Simulation summary

| Compound | Space group | Case | experiment | Theory | Remark | Result |
|---|---|---|---|---|---|---|
| Al1 As1 In1 P1 (11-20) surface | P3m1 | 8.2 Å thick film | - | r²SCAN | - | electron affinity (EA) 3.69 eV |
| sinoite (disilicon dinitride oxide) | - | (0 1 0) surface, 11.0 Å thick film | - | PBE0@PBE | - | calculated electronic band gap 5.37 eV |
| Ga3 In1 N4 | Amm2 | neutral vacancy on the In sublattice (V_{In}), -0.5% equibiaxial strain in (010) ∥ cubic {110}, supercell size: 32 atoms, pure elemental reservoirs | - | PBE+D3 | doubtful: it includes the strain energy of another functional's geometry | formation energy E_f 5.38 eV |
| hexagonal ditantalum nitride | P-31m | neutral vacancy on the N sublattice (V_{N}) (site 2 of 2), tantalum-rich, 27 atoms/cell | - | MACE-MPA-0 (machine-learned potential) | - | formation energy E_f 0.51 eV |
| MgAg2Al | Fm-3m | (110) surface, 9.2 Å film | - | rev-vdW-DF2 | doubtful: it includes the strain energy of another functional's geometry | surface formation energy 0.99 J m⁻² |
| C1 Hf3 N2 (10-10) surface | P-3m1 | 11.0 Å thick film | - | LDA | - | calculated electronic band gap 0.00 eV |
| M'-type yttrium tantalate | - | neutral vacancy on the O sublattice (V_{O}) (4-fold site), 24-site supercell, all Δμ = 0 relative to the elemental phases | - | GGA-PBEsol | doubtful: it includes the strain energy of another functional's geometry | formation energy E_f 6.20 eV |
| C2 Pd1 Rb2 (11-20) surface | P-3m1 | 8.0 Å thick film | - | r²SCAN | - | average nearest-neighbor distance 2.091 Å; separation of the film's two opposite outermost atomic planes 5.343 Å; minimum nearest-neighbour distance 1.265 Å |
| B1 Cu2 Ga1 S4 (1 0 0) surface | I-4 | 5.1 Å thick film | - | GGA-PBEsol | - | electron affinity (EA) 4.69 eV |
| Ge1 Hf1 Te4 (1 1 0) surface | Cmc2₁ | 3.8 Å thick film | bulk Ge1 Hf1 Te4 (Cmc21): band gap 0.6 eV (UV-vis-NIR absorption) | LDA | - | calculated electronic band gap 1.15 eV |
| tin dioxide (0001) surface | P3₂21 | 8.5 Å thick film | SnO2 (P42/mnm): electron affinity 4.45 eV | SCAN | - | electron affinity (EA) 5.81 eV |
| Al1 In2 N6 Sc3 | Cm | neutral vacancy on the N sublattice (V_{N}) (next to 4 In and 2 Sc), 36-site supercell, all Δμ = 0 relative to the elemental phases | - | MACE-MPA-0 (machine-learned potential) | - | formation energy E_f 1.48 eV |
| SnPtS4 | P-3m1 | under +2% of biaxial strain in the (0001) plane | - | rev-vdW-DF2 | - | calculated largest eigenvalue gap in the neighborhood of the Fermi level 0.280 eV; calculated E_gap (HOMO-LUMO) 0.280 eV |
| Ge1 S1 Se1 Sn1 (11-20) surface | R3m | 4.0 Å thick film | - | LDA | - | VBM depth below vacuum 4.94 eV |
| Bi1 Li4 S8 Sb1 Sc2 | P-1 | - | - | LAK | doubtful: it includes the strain energy of another functional's geometry | alloy formation enthalpy from the C2/m parent compounds Li₂ScBiS₄ and Li₂ScSbS₄ 0.972 meV per atom |
| Cd5 S1 Te4 | Cm | - | - | GGA-PBEsol | - | lattice constant a 7.760 Å; b lattice parameter 4.492 Å; unit cell dimension c 18.48 Å; theoretical density 5.751 g/cc; average nearest-neighbor distance 2.713 Å; mean separation ⟨d⟩ between sulfur and its 4 closest neighbors 2.624 Å |
| Cd1 O7 Zn6 | C2/m | neutral vacancy on the Zn sublattice (V_{Zn}) (site 2 of 3), 42-site supercell, all Δμ = 0 relative to the elemental phases | - | GGA-PBE | - | formation energy E_f 3.73 eV |
| Al1 In1 O3 | R3m | neutral native In interstitial (Inᵢ), 35-site supercell, all Δμ = 0 relative to the elemental phases | - | RPBE | doubtful: it includes the strain energy of another functional's geometry | formation energy E_f 6.29 eV |
| C1 N4 Ti5 | C2/m | - | - | rev-vdW-DF2 | - | mean density of states in a window of roughly ±0.4 eV centred on E_F 0.361 states/eV per atom |
| Ga1 In1 S3 | R32 | Si atom occupying a Ga lattice site (Si_{Ga}), substituted fraction x = 1/6 | - | GGA-PBE | - | lattice constant a 6.444 Å; unit cell dimension c 17.37 Å; average distance from the dopant site to its 6 nearest neighbors 2.404 Å; volume change per atom 0.273 % |
| In1 N5 Sc4 | I4/m | neutral vacancy on the Sc sublattice (V_{Sc}), 30-atom simulation cell | - | GGA-PBEsol | - | calculated largest eigenvalue gap in the neighborhood of the Fermi level 1.242 eV; calculated E_gap (HOMO-LUMO) 0.000 eV |
| γ-TaNO (0 0 1) surface | - | 12.8 Å thick film | - | GGA-PBE | - | electron affinity (EA) 4.37 eV |
| In4BrCl3 | Cm | - | - | revTPSS | - | electron effective mass m* 0.27 m₀ |
| indium(I) iodide | - | 2D form | - | GGA-PBEsol | - | electron affinity (EA) 2.87 eV |